At the DFT-PBE level, Ti4InAlO2 (space group #187) shows a lattice parameter a of 2.992 Å, a c lattice constant of 14.21 Å, a D_calc of 5.507 g/cm3, a nearest-neighbor distance averaged over all atoms of 2.320 Å, a shortest bond length from In to its first coordination sphere of 2.958 Å and a d_max from In to its first coordination shell of 2.992 Å.

At the DFT-PBE level, K3SbTe4 (space group #161) shows a lattice parameter a of 12.36 Å, a c lattice constant of 14.77 Å, a D_calc of 3.824 g/cm3, a nearest-neighbor distance averaged over all atoms of 3.052 Å, a shortest bond length from Te to its first coordination sphere of 2.762 Å and a d_max from Te to its first coordination shell of 2.772 Å.

According to DFT-r2SCAN, ZrTa2C3 (space group #164) (biaxial ε∥ = +1.2%, (0001) plane) has a lattice parameter a of 3.251 Å, a c lattice constant of 15.62 Å, a D_calc of 11.36 g/cm3, a nearest-neighbor distance averaged over all atoms of 2.272 Å, a shortest bond length from Zr to its first coordination sphere of 2.323 Å and a d_max from Zr to its first coordination shell of 2.346 Å.

At the DFT-PBEsol level, cubic potassium hexachlorotellurate shows a lattice parameter a of 10.08 Å, a D_calc of 2.715 g/cm3 and a nearest-neighbor distance averaged over all atoms of 2.762 Å. As measured, K2TeCl6 (Fm-3m) has a = 10.16 Å (K2PtCl6 type (J1_1)). As measured, K2TeCl6 (phase not stated) has a density of 2.645 g/cm³.

According to DFT-PBEsol, alpha-BiB3O6 (space group C2) (-1.6% uniaxial strain along [001]) has a lattice parameter a of 7.069 Å, a c lattice constant of 6.459 Å, a D_calc of 4.927 g/cm3, a nearest-neighbor distance averaged over all atoms of 1.451 Å, a shortest bond length from Bi to its first coordination sphere of 2.132 Å and a d_max from Bi to its first coordination shell of 2.595 Å. Measurements on BiB3O6 (C2) find a = 7.12, b = 4.995, c = 6.508 Å (four-circle X-ray diffraction, on the paper's own axes). Measurements on unstrained BiB3O6 (α, C2) find a density of 5.033 g/cm³ (single crystal).

At the PBE+U level, La2VO5 (space group #87) shows a lattice parameter a of 8.891 Å and a c lattice constant of 6.060 Å.

According to DFT-PBE, In2Al2O3S3 (space group #146) (at 5 gigapascals) has a lattice parameter a of 5.712 Å, a c lattice constant of 15.20 Å, a D_calc of 4.962 g/cm3, a nearest-neighbor distance averaged over all atoms of 2.143 Å, a shortest bond length from In to its first coordination sphere of 2.359 Å and a d_max from In to its first coordination shell of 2.653 Å.

At the DFT-PBEsol level, HfTi8 (space group #38) (biaxial ε∥ = +1%, (001) plane) shows a lattice parameter a of 2.855 Å, a unit-cell parameter b of 4.598 Å, a c lattice constant of 23.52 Å, a D_calc of 6.037 g/cm3, a nearest-neighbor distance averaged over all atoms of 2.683 Å and a shortest bond length from Hf to its first coordination sphere of 2.680 Å.